First-principles data

Task: estimate the PBE+D3 result for AgPS₃ in C2/m.
Answer: computed minimum direct band gap 1.693 eV

Q: What does r2SCAN+D3(BJ) give for GaInSe₂ in P6₃mc?
A: The computed minimum direct band gap is 0.832 eV.

Q: What does r2SCAN+D3(BJ) give for BiSbTe₃ in C2/m?
A: The computed minimum direct band gap is 0.430 eV.

Task: estimate the PBE0@PBE result for a freestanding sheet of SnSSe in C2/m (layer number N = 1).
Answer: computed minimum direct band gap 2.589 eV

Q: What does LDA give for the (001) surface of Na4OBr2 in I4/mmm (21.8 Å film)?
A: The computed minimum direct band gap is 2.116 eV.

Task: estimate the r2SCAN+D4 result for InGaSSe in R3m.
Answer: computed minimum direct band gap 1.172 eV

As measured, bulk Si (diamond, Fd-3m) has a smallest direct gap of 3.4 eV (approximate).
Task: estimate the GGA-PBEsol result for the (001) surface of diamond cubic Si in Fd-3m (10.9 Å film, hydrogen-capped).
Answer: computed minimum direct band gap 1.084 eV

Task: estimate the PBE+D3 result for a (112̄0) slab of AlGaN₂ in P3m1 (film thickness 4.7 Å).
Answer: computed minimum direct band gap 1.613 eV

Task: estimate the GGA-PBE result for Al₆As₅P in P31m.
Answer: computed minimum direct band gap 1.779 eV

As measured, bulk SnO2 (tetragonal, P42/mnm) has a band gap of 3.54 eV (300 K).
Q: What does HSE06@PBE give for a (001) slab of rutile tin dioxide (film thickness 6.4 Å)?
A: The computed minimum direct band gap is 2.486 eV.

Task: estimate the HSE06@PBE result for a (11-20) film of LiInS2 (about 8 Å thick (on the ordered crystal's own axes)).
Answer: computed minimum direct band gap 3.571 eV

Task: estimate the r2SCAN+rVV10 result for GeSb₂SeTe₃ in R3m.
Answer: computed minimum direct band gap 0.516 eV

Task: estimate the HSE06@PBE result for a freestanding sheet of zinc chloride in P4₂/nmc (2 monolayers).
Answer: computed minimum direct band gap 5.516 eV

In experiments on GeS (Pnma), the smallest direct gap is 1.6 eV (single crystal, room-temperature absorption).
Task: estimate the HSE06@PBE result for orthorhombic germanium monosulfide in Pnma.
Answer: computed minimum direct band gap 1.767 eV

Q: What does LDA give for a freestanding sheet of Zr₂HfSe₆ in R3̄ (4 monolayers)?
A: The computed minimum direct band gap is 1.078 eV.

In the lab, InTe (P63/mmc) shows a band gap of 2.1 eV (film, 1 layer, scanning tunnelling spectroscopy).
Q: What does GGA-PBEsol give for indium monotelluride in P6₃/mmc?
A: The computed minimum direct band gap is 0.240 eV.

In experiments on AlGaO3 (alloy, R-3c), the band gap is 6.45 eV (film, XPS energy-loss onset).
Task: estimate the HSEsol result for a (100) slab of AlGaO₃ in Pmn2₁ (film thickness 9.2 Å) (remark: doubtful: the cells may differ in a second way, such as a distortion that only some of them made, so their differences needn't come from the stated change).
Answer: computed minimum direct band gap 4.217 eV

Task: estimate the HSE06@PBE result for a (112̄0) slab of AlIn₂P₂As in P3m1 (film thickness 6.2 Å).
Answer: computed minimum direct band gap 1.483 eV

Task: estimate the GGA-PBE result for a (010) slab of SnSiO₄ in Cmmm (film thickness 13.0 Å).
Answer: computed minimum direct band gap 1.495 eV

Measurements on MgZn2O3 (alloy, P63mc) find a band gap of 3.99 eV (film, optical transmission).
Task: estimate the HSE06@PBE result for the (010) surface of MgZn2O3 in Imm2 (14.7 Å film).
Answer: computed minimum direct band gap 3.257 eV

Q: What does PW91 give for ZnHgBeTe₃ in Cm?
A: The computed minimum direct band gap is 0.935 eV.

When AlN (F-43m) is measured, the smallest direct gap is 5.93 eV (film, spectroscopic ellipsometry).
Q: What does HSE06@PBE give for a (110) slab of 3C-aluminum nitride (film thickness 6.2 Å)?
A: The computed minimum direct band gap is 4.001 eV.

Q: What does r²SCAN give for the (11-20) surface of InBNP in P3m1 (8.4 Å film)?
A: The computed minimum direct band gap is 0.729 eV.

Q: What does PBE0@PBE give for a sheet of Pb5SnO6 in Pm (2 layers)?
A: The computed minimum direct band gap is 3.325 eV.

Measurements on bulk MgO (Fm-3m) find a band gap of 7.8 eV.
Q: What does PBE0@PBE give for a (110) slab of magnesium oxide in Fm3̄m (film thickness 19.3 Å)?
A: The computed minimum direct band gap is 4.514 eV.

Q: What does HSE06@PBE give for a freestanding sheet of MoWTe₄ in Pmmn (2 monolayers)?
A: The computed minimum direct band gap is 1.428 eV.

When Pb2SnSe3 (alloy, Fm-3m) is measured, the band gap is 0.1 eV (film, doped, 2 K, infrared Landau-level magneto-spectroscopy).
Q: What does r²SCAN give for the (100) surface of Pb2SnSe3 in Immm (4.3 Å film)?
A: The computed minimum direct band gap is 1.851 eV.

Q: What does HSEsol give for a sheet of HfSSe in P21/m (1 layer)?
A: The computed minimum direct band gap is 1.470 eV.

Q: What does HSE06@PBE give for AlGa₂Sb₃ in Imm2?
A: The computed minimum direct band gap is 1.144 eV.

Q: What does HSE06@PBE give for SrBaCl₄ in P4/mmm?
A: The computed minimum direct band gap is 6.514 eV.

Q: What does GGA-PBE give for CuPt-ordered GaAlAs₂?
A: The computed minimum direct band gap is 0.839 eV.

In experiments on bulk HfO2 (monoclinic, P21/c), the smallest direct gap is 5.61 eV (powder, 300 K, diffuse reflectance).
Task: estimate the HSE06@PBE result for a (100) slab of t-hafnia (film thickness 8.9 Å).
Answer: computed minimum direct band gap 4.904 eV